When BiMoN₃ (space group Cmcm) (in the YMoN₃ lattice) is calculated with DD-r²SCANH, the theoretical energy gap is 0.92 eV.
When Ta₃W₅ (space group P4/mmm) is calculated with r²SCAN+SOC, the ΔH_f is -0.11 eV per atom.
We ran SevenNet-0 (machine-learned potential) on rhombohedral double perovskite Ba₂BiSbO₆ (remark: without LO-TO splitting) and found that its highest optical phonon frequency at Γ is 653 cm-1.
When ordered Mg₀.₅Zn₀.₅O (space group P3̄m1) is calculated with DFT (PBEsol) (remark: without LO-TO splitting), the highest optical phonon frequency at Γ is 645 cm-1.
When BaMgAg₂In₂ (space group P3̄m1) is calculated with DFT (PBEsol), the average volume per atom is 25.7 Å3/atom.
We ran MACE-MPA-0 (machine-learned potential) on IrRuCuAl (space group F-43m) and found that its ΔH_f is -0.25 eV per atom.
We ran MS-PBEl on Rb2TeO2F4 (space group I4/m) (-2.4% uniaxial strain along [001]) and found that its average volume per atom is 21.3 Å3/atom.
Experiment gives unstrained MoS2 (P63/mmc) a highest zone-centre phonon of 470 cm⁻¹ (300 K, infrared reflectivity). We ran rVV10 on 3R-MoS2 (space group R3m) (+1% uniaxial strain along [1-100]) (remark: without LO-TO splitting) and found that its highest optical phonon frequency at Γ is 439 cm-1.
When HfPd (space group P4/nmm) is calculated with MS-B86bl (remark: doubtful), the average Fermi velocity is 2.718 10⁵ m/s.
When W (space group Pm-3n) is calculated with HSE06 hybrid DFT, the lowest zone-center optical phonon frequency (negative if imaginary) is 99.77 cm-1.
We ran r2SCAN meta-GGA on CuAl5 (space group P2/m) and found that its ⟨d⟩ from the Cu site to its 12 NNs is 2.749 Å.
When Co3Ni (space group Pm-3m) is calculated with HSEsol, the net spin moment is 1.53 μB per atom.
When Ga₂AsBi (space group I4̄2d) is calculated with r2SCAN meta-GGA (remark: without LO-TO splitting), the highest optical phonon frequency at Γ is 246 cm-1.
We ran r2SCAN meta-GGA on ordered AlP₀.₇₅Sb₀.₂₅ (space group Pmm2) and found that its ΔH_f is -0.58 eV per atom.
When Sc₂ZrIn (space group Pmm2) is calculated with DFT (PBEsol) (remark: without LO-TO splitting), the highest optical phonon frequency at Γ is 235 cm-1.
When In₂PbGeTe₂ (space group Cm) is calculated with DFT (PBEsol) (remark: doubtful: it includes the strain energy of another functional's geometry), the InGeTe–InPbTe mixing energy (R3̄m endmembers as reference) is 5.257 meV/atom.
We ran SevenNet-0 (machine-learned potential) on CoPt₂Cu (space group P4/mmm) and found that its lowest zone-center optical phonon frequency (negative if imaginary) is 59.71 cm-1.
When Ag₂SnSTe₂ (space group P3m1) is calculated with PET-MAD-S 1.6 (machine-learned potential) (remark: without LO-TO splitting), the highest optical phonon frequency at Γ is 200 cm-1.
When SrCaMo2O8 (space group I-4) is calculated with PET-OMAD-S (machine-learned potential), the average volume per atom is 13.6 Å3/atom.
When BaS₃ (space group Aea2) (-1.2% strain applied along the [010] axis) is calculated with r2SCAN meta-GGA, the static ε_r is 9.5.
We ran PET-MAD-S 1.6 (machine-learned potential) on Sn2Ge3S2Te3 (space group Cm) (remark: without LO-TO splitting) and found that its highest optical phonon frequency at Γ is 259 cm-1.
When ordered Sn₀.₅Ge₂Si₀.₅N₄ (space group R3m) is calculated with PET-OMat-S (machine-learned potential), the bulk modulus K is 209 GPa.
We ran BEEF-vdW on NbAu (space group P4/mmm) and found that its Debye temperature Θ_D from the average sound velocity is 280.3 K.
When BaCa (space group P63/mmc) is calculated with HISS+SOC, the theoretical energy gap is 0.00 eV.